crystal; symmetry; observed; method; average volume per atom [Å³ per atom]
CsZn4Ga5Te3Se3S6; P1; -; r2SCAN+rVV10; 24.7
YMn2B2C; I4/mmm; -; r2SCAN meta-GGA; 12.2
CsRb4Tl3Sn8O12; R3; -; r2SCAN meta-GGA; 24.4
WMoTe4; Cm; -; vdW-DF-cx; 24.9
Ir3O6(O2); P21/c; -; r2SCAN meta-GGA; 10.9
alpha-CdP2; -; volume = 23.07 Å³/atom (diffraction); r2SCAN meta-GGA; 23.4
Ti3Pd5In; P4/mmm; -; r2SCAN meta-GGA; 16.0
CuMgTeSe3O10; P1; -; r2SCAN+U+rVV10; 13.5